Simulation summary

When Zr$_{2}$Mg [I4/mmm] is calculated with DFT (PBEsol), the cell volume per atom is 22.3 Å³/atom.
We ran HSE06 hybrid DFT on Cd$_{2}$Zn$_{3}$Se$_{3}$Te$_{2}$ [R3m] and found that its cell volume per atom is 27.8 Å³/atom.
We ran r2SCAN+rVV10 on Ag$_{2}$In [Fd$\bar{3}$m] and found that its cell volume per atom is 19.6 Å³/atom.
When Cs4SiGeS6 [Cm] (at 2 GPa) is calculated with PET-MAD-S 1.6+D3(BJ) (machine-learned potential), the cell volume per atom is 30.3 Å³/atom.
We ran r2SCAN meta-GGA on In$_{3}$GaSb$_{4}$ [I$\bar{4}$2m] and found that its cell volume per atom is 33.6 Å³/atom.
When WMn$_{2}$Pt [P4/mmm] (+1.6% uniaxial strain along [110]) is calculated with DFT-LDA, the cell volume per atom is 12.7 Å³/atom.
When TiGe [P4/mmm] is calculated with r2SCAN meta-GGA, the cell volume per atom is 17.3 Å³/atom.
We ran rigid-ion Morse (force field) on Mg2GeO4 [Imma] (at 12 GPa) and found that its cell volume per atom is 9.9 Å³/atom. Measurements on Mg2GeO4 (Fd-3m) at ambient pressure find a volume of 10.01 Å³/atom (diffraction).